Calculated properties

Crystal & Symmetry & Case & Theory & Remark & Result & lab value \\
\hline
Nb$_3$O$_8$Zr & Cmmm & +2.4% biaxial strain in the (010) plane & DFT (r2SCAN) & - & atomic volume 11 Å³/atom & - \\
SnGe9 & Imm2 & - & DFT (PBE) & doubtful & electronic density of states near the Fermi level (within about 0.2 eV) 0.027 states/eV per atom & - \\
paraelectric Bi$_2$O$_9$SrTa$_2$ & I4/mmm & at 2 GPa & DFT (r2SCAN) & - & atomic volume 13 Å³/atom & Bi2O9SrTa2 (I4/mmm) at ambient pressure: volume 13.85 Å³/atom (diffraction) \\
Be$_2$S$_3$SeZn$_2$ & P3m1 & - & DFT (PBEsol) & - & formation energy -0.8 eV/atom & - \\